formula & space group & case & functional & result & observed \\
\hline
CsBaI3 & Pnma & (100) surface, 9.1 Å film & HSE06@PBE & IP 6.64 eV & - \\
monoclinic TcO₂ & - & (0 1 0)-oriented surface, 9.5 Å film & r²SCAN & average DOS within approximately ±0.2 eV of the Fermi level 0.505 states/eV per atom & - \\
orthorhombic Sc₂AlN₃ & Immm & Si substituting for N (site 2 of 2), under -1.5% of biaxial strain in the (001) plane ({110} on the underlying cubic axes), 16.7% Si & GGA-PBEsol & lattice parameter a 3.015 Å; lattice parameter b 4.353 Å; lattice constant c 10.34 Å; avg. dopant–NN distance (6 neighbors) 2.493 Å; relative variation of the volume per atom 12.13 % & - \\
tetragonal TiCoNiSi₆ & I4mm & - & SevenNet-0 (machine-learned potential) & compression modulus 155 GPa & - \\
rhombohedral ZnSnS₂ & R3m & isolated sheet, 4 layers & rev-vdW-DF2 & energy of cleavage 0.29 J m-2 & - \\
CsCNS & Pnma & - & r²SCAN & lattice parameter a 8.055 Å; lattice parameter b 6.307 Å; lattice constant c 8.411 Å; calculated density 2.969 g/cm³; average nearest-neighbor distance 1.792 Å; shortest interatomic distance d_min 1.180 Å & a = 7.978, b = 6.332, c = 8.332 Å (diffraction, on the paper's own axes), density 2.98 g/cm³ (orthorhombic) \\
Pb2MoWO8 & I-4 & - & r²SCAN & atomic volume 15.0 Å³/atom & - \\
tetragonal Sc₂GaN₃ & I4/mmm & (0 0 1)-oriented surface, 13.2 Å film & GGA-PBEsol & average nearest-neighbor distance 2.117 Å; slab thickness between the outermost nuclei 10.80 Å; shortest interatomic distance d_min 2.087 Å & - \\